Calculations on Ba$_{2}$InPO$_{6}$ (No. 123) (using the Ba$_{2}$InVO$_{6}$ cell parameters) with DFT (PBEsol) yield an average nearest-neighbour interatomic distance of 2.049 Å and an average nearest-neighbor distance at the 2-coordinate P site of 1.575 Å.
Calculations on zinc indium aluminum oxide (Zn$_{4}$InAlO$_{7}$) (No. 194) with SevenNet-l3i5 (machine-learned potential) yield a heat of formation of -1.76 eV atom⁻¹.
With SevenNet-0 (machine-learned potential), we obtain for vanadium tungsten nitride (VWN$_{2}$) (No. 187) a V/N of 9.6 Å³/atom.
In experiments on TiO2 (I41/amd), the formation enthalpy is -939.7 kJ/mol (anatase, 298 K). Calculations on anatase titanium dioxide with DFT (PBE) (remark: doubtful: it includes the strain energy of another functional's geometry) yield a heat of formation of -3.02 eV atom⁻¹.
Calculations on NbSiC$_{2}$ (No. 156) with DFT (PBEsol) yield a V/N of 12.1 Å³/atom.
Calculations on Ti$_{2}$SiGe (No. 10) (-3.6% axial strain in the [100] direction) with DFT (PBE) (remark: without LO-TO splitting) yield a highest-frequency Γ mode without LO–TO splitting of 341 cm-1.
With PET-OMAD-S (machine-learned potential), we obtain for strontium zirconium hafnium oxide (Sr$_{4}$ZrHf$_{3}$O$_{12}$) (No. 47) (P = 2 GPa) a V/N of 13.7 Å³/atom.
With DFT (PBEsol), we obtain for a freestanding sheet of MoO$_{3}$ (molybdenum trioxide) (isotropic in-plane strain of -1%) an electron affinity of 6.93 eV.
With DFT (PBEsol), we obtain for Li$_{4}$Br$_{3}$Cl (No. 221) a V/N of 19.0 Å³/atom.
Calculations on the Ta-Ru-Co compound TaRuCo$_{2}$ (No. 123) (sheared by +3% between the [001] and [110] axes) with DFT (PBE) yield an average nearest-neighbour interatomic distance of 2.609 Å, a shortest center-to-vertex distance in the Co coordination polyhedron of 2.609 Å and a longest Co bond length in the first coordination shell of 2.665 Å.
Calculations on PdPtSbNa (No. 156) with DFT (PBEsol) yield a theoretical VBM–CBM gap of 0.00 eV.
Calculations on bcc silver with WC (remark: doubtful) yield a DOS within ~0.2 eV of E$_{F}$ of 0.283 states/eV per atom.
Calculations on niobium titanium nitride (Nb$_{4}$TiN$_{5}$) (No. 139) with MACE-MPA-0 (machine-learned potential) yield a lowest Γ-point phonon frequency excluding acoustic modes (imaginary reported as negative) of 46.13 cm-1.
Calculations on zirconium tantalum carbide (ZrTaC$_{2}$) (No. 156) with PW91 yield a DOS within ~0.4 eV of E$_{F}$ of 0.266 states/eV per atom.
With DFT (PBEsol), we obtain for RbAu$_{3}$AsI (No. 156) a density ρ of 7.742 g/cm^3, an average nearest-neighbour interatomic distance of 2.663 Å, an a-axis lattice constant of 5.894 Å, a unit cell dimension c of 6.261 Å and an average nearest-neighbor distance at the 3-coordinate As site of 2.417 Å.
With PET-OMAD-S+D3(BJ) (machine-learned potential), we obtain for beryllium zinc oxide (Be$_{3}$ZnO$_{4}$) (No. 38) (sheared by +2.4% between the [001] and [010] axes) an elastic strain energy of 0.587 meV per atom and a shear stress of 1.065 GPa.
With DFT (PBEsol), we obtain for the V-Re compound V$_{3}$Re (No. 123) a heat of formation of -0.26 eV atom⁻¹.
With PBE+D3(BJ), we obtain for TiSiS$_{2}$ (No. 25) (+1.5% axial strain in the [100] direction) a V/N of 16.5 Å³/atom.
Calculations on hafnium zirconium sulfide (HfZrS$_{4}$) (No. 7) with DFT (PBE) yield an average electron effective mass of 0.66 m_0.
Experiment gives unstrained WSe2 (P63/mmc) a volume of 20.15 Å³/atom (diffraction). Calculations on 2H-tungsten diselenide (No. 194) (biaxial ε$_{∥}$ = +1.2%, (0001) plane) with PBE+D3(BJ) yield a V/N of 20.3 Å³/atom.
As measured, unstrained FeC2N2S2 (C2/m) has an ordered moment of 4.95 μB (for Fe, 10 K, neutron powder diffraction). Calculations on FeC$_{2}$N$_{2}$S$_{2}$ (No. 2) (biaxial ε$_{∥}$ = +1.6%, (001) plane) with optB88-vdW yield a largest local spin magnetic moment μ$_{spin}$ of 1.859 μ_B.
With PBE+D3(BJ), we obtain for WMoS$_{2}$Se$_{2}$ (No. 156) (+1% axial strain in the [11$\bar{2}$0] direction) a mean transverse normal strain of -0.175 %.
Measurements on unstrained GaSb (zinc blende, F-43m) find a band gap of 0.72 eV (300 K, optical absorption). Calculations on zinc-blende GaSb (F-43m) (on the lattice of GaBi) with WC yield a theoretical VBM–CBM gap of 0.00 eV.
Calculations on tin molybdenum oxide (SnMoO$_{5}$) (No. 11) (+1.6% (001) biaxial strain, out-of-plane dimension fixed) with rev-vdW-DF2 (remark: doubtful) yield a hole conductivity effective mass (directional harmonic mean) of 3.223 m_0.